{"formula": "CeVB4", "sg": "P6/mmm", "xc": "r²SCAN", "formation energy [eV atom⁻¹]": -0.7}
{"formula": "Cd5Te3Se2", "sg": "R3m", "xc": "rev-vdW-DF2", "formation energy [eV atom⁻¹]": -0.4}
{"formula": "Cs4Cr3Cl12", "sg": "Cm", "xc": "r2SCAN+U", "formation energy [eV atom⁻¹]": -1.8}
{"formula": "Ca(BH4)2", "sg": "C2", "xc": "r²SCAN", "formation energy [eV atom⁻¹]": -0.4}
{"formula": "PbMn2OF4", "sg": "Imm2", "xc": "r2SCAN+U", "formation energy [eV atom⁻¹]": -2.5}
{"formula": "K3InBr4", "sg": "Pm-3m", "xc": "r²SCAN", "formation energy [eV atom⁻¹]": -1.7}
{"formula": "CsNa2Bi", "sg": "Fm-3m", "xc": "r2SCAN+rVV10", "formation energy [eV atom⁻¹]": -0.5}
{"formula": "HoMgCu4", "sg": "F-43m", "xc": "r²SCAN", "formation energy [eV atom⁻¹]": -0.2}
{"formula": "CrVBr6", "sg": "Fdd2", "xc": "r2SCAN+U", "formation energy [eV atom⁻¹]": -1.0}
{"formula": "Li4Co7O14", "sg": "C2/m", "xc": "r2SCAN+U", "formation energy [eV atom⁻¹]": -1.4}
{"formula": "KAu3Te2", "sg": "C2/m", "xc": "r²SCAN", "formation energy [eV atom⁻¹]": -0.3}
{"formula": "Hf2Zr3Au3B", "sg": "P6_3/mcm", "xc": "r2SCAN+rVV10", "formation energy [eV atom⁻¹]": -0.6}
{"formula": "AuPb3", "sg": "Pm-3m", "xc": "r²SCAN", "formation energy [eV atom⁻¹]": 0.1, "experiment": "AuPb3 (I-42m): formation enthalpy = -6.399 kJ/mol (298 K, drop solution calorimetry in liquid lead)"}
{"formula": "ZrCoSn", "sg": "P-62m", "xc": "r²SCAN", "formation energy [eV atom⁻¹]": -0.4}
{"formula": "Li2SiF6", "sg": "P-31m", "xc": "r2SCAN0", "formation energy [eV atom⁻¹]": -3.5, "experiment": "Li2SiF6 (P321): formation enthalpy = -2880 kJ/mol, or -3.317 eV/atom (298.15 K)"}
{"formula": "Ag2PtCl6", "sg": "R-3", "xc": "r2SCAN+rVV10", "formation energy [eV atom⁻¹]": -0.7, "experiment": "Ag2PtCl6 (Fm-3m): formation enthalpy = -527 kJ/mol (single crystal, 298 K)"}
{"formula": "antiperovskite Mg3BiN", "xc": "r²SCAN", "formation energy [eV atom⁻¹]": -0.6}
{"formula": "GeO2", "sg": "I4_132", "xc": "PBE", "formation energy [eV atom⁻¹]": -1.5, "experiment": "GeO2 (phase not stated): formation enthalpy = -580 kJ/mol (298 K)"}
{"formula": "ZrGeSb", "sg": "P4/nmm", "xc": "r²SCAN", "formation energy [eV atom⁻¹]": -0.6}
{"formula": "Y2RuPd3Si4", "sg": "P-4m2", "xc": "r²SCAN", "formation energy [eV atom⁻¹]": -1.0}
{"formula": "Sb2OCl8", "sg": "P-1", "xc": "r2SCAN+D3", "formation energy [eV atom⁻¹]": -0.8}
{"formula": "CsRb2KS4", "sg": "P31m", "xc": "r2SCAN+rVV10", "formation energy [eV atom⁻¹]": -1.1}
{"formula": "CsCl-type PdCu", "xc": "PBE", "formation energy [eV atom⁻¹]": -0.1, "experiment": "formation enthalpy = -25.3 kJ/mol"}
{"formula": "ScHf4N5", "sg": "I4/m", "xc": "r²SCAN", "formation energy [eV atom⁻¹]": -2.0}
{"formula": "Pr3S3I2Cl", "sg": "P-3", "xc": "PBE", "formation energy [eV atom⁻¹]": -1.9}
{"formula": "KAg2NbS4", "sg": "Ama2", "xc": "HSEsol", "formation energy [eV atom⁻¹]": -0.8}
{"formula": "LiAsO3", "sg": "C2/c", "xc": "r²SCAN", "formation energy [eV atom⁻¹]": -1.7}
{"formula": "Tl2WO2F4", "sg": "C2", "xc": "r2SCAN+rVV10", "formation energy [eV atom⁻¹]": -2.4}
{"formula": "Mn3Ge2Sb", "sg": "Cmcm", "xc": "r²SCAN", "formation energy [eV atom⁻¹]": -0.1}
{"formula": "NaLi2NbO4", "sg": "Pmn2_1", "xc": "HSE06", "formation energy [eV atom⁻¹]": -2.4}
{"formula": "NaAcF4", "sg": "P3", "xc": "r²SCAN", "formation energy [eV atom⁻¹]": -4.0}
{"formula": "SiO2", "sg": "I4/mcm", "xc": "r²SCAN", "formation energy [eV atom⁻¹]": -2.6, "experiment": "SiO2 (alpha, P3121): formation enthalpy = -910.94 kJ/mol (298 K)"}